DFT results

tetragonal FeMnNi2 in I-4m2, +1.2% biaxial strain in the (001) plane by GGA-PBEsol (remark: not the ground state) → magnetic moment 1.78 μ_B/atom
monoclinic GeO6Si2 in C2, -0.5% biaxial strain in the (001) plane by GGA-PBEsol → strain energy per atom 0.307 meV/atom, mean in-plane stress (negative in compression) -0.377 GPa
monoclinic CdSe3TeZn3 in Cm, -3.6% uniaxial strain along [010] by GGA-PBEsol → maximum first-shell bond length around selenium 2.597 angstrom, mean ε_trans 1.079 %
zinc-blende ZnSe in F-43m, +1% biaxial strain in the (001) plane, other dimensions held by GGA-PBE → strain energy per atom 1.358 meV/atom
trigonal CdS3Zn2 in P3m1, -1.2% uniaxial strain along [1-100] by PET-OMat-S (machine-learned potential) → volume 22.0 Å³ per atom
rhombohedral GaInO3 in R3c, +1.6% biaxial strain in the (0001) plane by GW (G₀W₀@PBE) → calculated direct band gap 2.950 eV; vs measured: unstrained GaInO3 (β-Ga2O3 type, C2/m): band gap = 3.3 eV (approximate)
orthorhombic Co2NiRh in Pmm2, -1.2% uniaxial strain along [010] by GGA-PBE → length of lattice vector a 2.605 angstrom, b-axis lattice constant 4.085 angstrom, unit cell dimension c 4.438 angstrom, crystal density 9.828 g cm⁻³, avg. NN distance r_NN 2.508 angstrom, shortest Co–neighbor distance in the first coordination shell 2.493 angstrom
orthorhombic HfSi2Ti in Pmc2_1, -2% uniaxial strain along [010] by GGA-PBEsol → maximum first-shell bond length around titanium 2.779 angstrom, mean ε_trans 0.494 %
orthorhombic C2GeSn3 in Cmc2_1 by GGA-PBE → formation energy 0.68 eV/atom
trigonal AlGaInP3 in P3m1 by GGA-PBEsol → elastic stiffness coefficient c13 41.92 GPa, elastic stiffness coefficient c33 156.9 GPa, elastic stiffness coefficient c44 36.85 GPa, Poisson's ratio (Hill) 0.272, estimated Vickers hardness (empirical correlation) 6.345 GPa, longitudinal wave velocity of the polycrystalline aggregate 5.905 km/s
MAX-phase CGeTi2, +2% uniaxial strain along [0001] by r²SCAN → volume 13.5 Å³ per atom
hexagonal AlAs3B2 in P-6m2 by PBE+D3(BJ) → volume 17.5 Å³ per atom
tetragonal perovskite BaO3Ti, on the lattice of PbTiO3 by GGA-PBEsol → average electronic part of the relative permittivity 5.967, isotropically averaged refractive index n(λ → ∞) 2.443, linear birefringence (e-ray index minus o-ray index) -0.206; vs measured: unstrained BaO3Ti (P4mm): electronic permittivity = 5.76 (square of refractive index), refractive index = 2.365 (at 546 nm), size of the birefringence = 0.07 (single crystal)
hexagonal C3N3Ta4V2 in P-62m by r²SCAN → density of electronic states g(E) within roughly 0.4 eV on either side of the Fermi level 0.536 states/eV per atom
monoclinic AlGa2P3 in Cc, +2.25% uniaxial strain along [001] by GGA-PBEsol → strain energy per atom 4.073 meV/atom, uniaxial tensile stress (negative in compression) 2.956 GPa
monoclinic double perovskite CoGd2MnO6 by PBE+U → length of lattice vector a 5.358 angstrom, b-axis lattice constant 5.646 angstrom, unit cell dimension c 9.322 angstrom, angle β between the conventional lattice vectors a and c 124.9 degrees; vs measured: a = 5.316 Å (on the paper's own axes)
trigonal Ge3Sn in P3m1 by revPBE+D3(BJ) → calculated E_gap 0.00 eV
Sc6SSe4Te4, sheet by r²SCAN → avg. NN distance r_NN 2.739 angstrom, height difference Δz between the highest and lowest atoms 6.656 angstrom, length of lattice vector a 6.841 angstrom, b-axis lattice constant 11.85 angstrom, average of the 6 shortest interatomic distances from the Sc site 2.795 angstrom
tetragonal CdO2Zn in P-4m2, +2.4% biaxial strain in the (001) plane, other dimensions held by HSE → calculated E_gap 1.43 eV
trigonal Al3InN4 in P3m1, at 4 GPa by GGA-PBEsol → calculated E_gap 1.44 eV
rhombohedral FeNi in R-3m by PET-OMat-S (machine-learned potential) → formation energy 0.02 eV/atom
CrO6W, two-dimensional crystal by PBE+U (remark: doubtful) → ionization potential 8.97 eV
orthorhombic GePd2Si in Pmn2_1, +3% uniaxial strain along [010] by WC → calculated E_gap 0.00 eV
monoclinic O6Si2Ti in C2, -2% biaxial strain in the (001) plane by GLLB-SC → calculated direct band gap 6.822 eV
trigonal Ga2In3N6Sb in P3m1 by GFN1-xTB (tight binding) (remark: without LO-TO splitting) → top zone-centre optical mode 514 cm^-1
orthorhombic Cu6NiO4 in P2_12_12 by r²SCAN → magnetic moment 0.18 μ_B/atom
hexagonal AlInSb2 in P-6m2 by GGA-PBEsol → formation energy 0.16 eV/atom
orthorhombic CdGeO4Zn in Imma by GGA-PBE (remark: doubtful: it includes the strain energy of another functional's geometry) → formation energy -1.39 eV/atom
paraelectric ISSb, +1.2% uniaxial strain along [010] by r2SCAN+D3(BJ) → strain energy per atom 0.735 meV/atom, uniaxial tensile stress (negative in compression) 0.656 GPa
trigonal PtSe2Te2Ti in P-3m1 by GGA-PBEsol → magnetic moment 0.00 μ_B/atom
alpha-BeCl2 in Ibam, +4.5% uniaxial strain along [001], other dimensions held by r2SCAN+D3(BJ) → m_h* (harmonic average over directions) 2.624 mₑ, strain energy per atom 9.529 meV/atom, uniaxial tensile stress (negative in compression) 3.396 GPa
hexagonal Ge2Sb2Te5 in P-3m1, +3.6% shear strain between [0001] and [1-100] by rev-vdW-DF2 → strain energy per atom 4.306 meV/atom, σ_shear 1.289 GPa